[r2SCAN] Sr3Mg5AlSb6 (space group #12), small pair separation (remark: doubtful: it includes the strain energy of another functional's geometry): interaction energy of the pair (negative for attraction) = -0.156 eV
[PBEsol] HgSnN2(11-20) slab (space group #160), slab thickness = 7.1 Å: electron affinity = 4.9 eV
[PBEsol] AuCu3O2(0001) slab (space group #166), slab thickness = 5.8 Å: surface energy = 0.5 J/m²
[r2SCAN] MnFeP2(010) slab (space group #31), slab thickness = 15.5 Å: density of states within about 0.2 eV of the Fermi level = 0.547 states/eV per atom, spin polarisation near the Fermi level = -53.66 %, largest spin moment on one atom = 2.762 μB
[r2SCAN] ordered Ge0.5Si2.5N4 (space group #6), carbon-on-nitrogen substitution (site 1 of 8), with 6.25% carbon: net spin moment of the cell = 1 μB, largest spin moment on one atom = 0.399 μB
[PBE] CsAlO2 (space group #227): lattice constant a = 8.207 Å, density = 4.611 g/cm³, mean distance to the nearest neighbour = 2.183 Å, mean distance from O to its 2 nearest neighbours = 1.777 Å [experiment: a = 8.098 Å (diffraction)]
[PBEsol] K2RbCl3 (space group I4/mmm), (110) surface, 12.7 Å film: ionization potential = 6.1 eV
[PBE] hcp Ni(10-10) slab (space group #194), slab thickness = 8.6 Å: density of states within about 0.2 eV of the Fermi level = 1.845 states/eV per atom, spin polarisation near the Fermi level = -81.27 %, largest spin moment on one atom = 0.756 μB